First-principles data

* ZrSnSSe3 [P3m1], at 1.5 GPa: rVV10 cell volume per atom 24.9 Å3/atom
* Hf$_{3}$In$_{3}$Al$_{2}$ [P-62m, hexagonal]: SevenNet-l3i5 (machine-learned potential) (remark: doubtful: it relaxed to a cell whose proportions differ from the given one's by over 8%) cell volume per atom 20.7 Å3/atom
* Zr3TiSe2Te6 [P2/m], +2% biaxial strain in the (001) plane: rVV10 cell volume per atom 30.3 Å3/atom
* K2NiF4-type C2S, uniaxial strain ∥ [110]: +1.6%: GGA-PBEsol cell volume per atom 10.6 Å3/atom; vs observed: unstrained Ca2SiO4 (P21/c): volume = 12.36 Å³/atom (diffraction)